- La₄Ag₈MgIn₃ [Pm3̄m, #221]: DFT (PBE) computed VBM–CBM gap 0.0 eV
- MgHgSe₂ [P4̄m2, #115]: PET-OMat-S+D3(BJ) (machine-learned potential) volume per atom 28 Å^3/atom
- ScAl₃N₄(010) [Cm, #8], 4.8 Å film: DFT (PBEsol) electron affinity (EA) 2.9 eV
- SrTiO3 [Pm], Bi substituting for Ti, 1 in 6: DFT (PBE) (remark: doubtful) computed largest spacing between adjacent energy levels near the Fermi level 0.929 eV; vs measured: undoped SrTiO3 (perovskite): band gap 3.2 eV (indirect, approximate)
- ScGaSi₂O₇ [C2, #5]: DFT (r2SCAN) computed VBM–CBM gap 4.8 eV
- MgCo₆P₄ [P6̄m2, #187]: DFT (PBE) density of electronic states g(E) within roughly 0.4 eV on either side of the Fermi level 0.599 states/eV per atom
- Ag₂CdHgAs₂S₆ [P1, #1]: optB88-vdW volume per atom 23 Å^3/atom
- Li2MgC2O6 [R-3]: DFT (PBE) (remark: doubtful) mean interatomic distance between lithium and its 6 nearest neighbouring atoms 2.351 Å
- alpha-germanium selenide, 2D slab, 3 layers: DFT (LDA) VBM depth below vacuum 4.5 eV; vs measured: GeSe (orthorhombic (GeS-type, Pnma)): ionisation energy 5.47 eV (photoemission)
- RhSn(001) [P2₁3, #198], 7.6 Å film: DFT (r2SCAN) work function φ 4.5 eV
- HfZr₂TiO₈ [I4̄2m, #121], neutral Hf antisite on the Zr site (Hf_Zr), 24-atom cell, from the pure elements: RPBE (remark: doubtful: it includes the strain energy of another functional's geometry) energy of formation 0.0 eV
- Bi2OS2, sheet: r²SCAN+D3(BJ) VBM depth below vacuum 5.1 eV